First-principles data

In the lab, unstrained HgCdC4N4S4 (I-4) shows a band gap of 3.27 eV. We ran PBEsol on HgCdC4N4S4 (space group #82) (+3% strain along [100], no Poisson relaxation) and found that its calculated band gap Eg is 2.63 eV. When Pb2CdSnS4 (space group R-3m) (on the lattice of Pb2CdSnSe4) is calculated with HSE06, the calculated band gap Eg is 1.08 eV.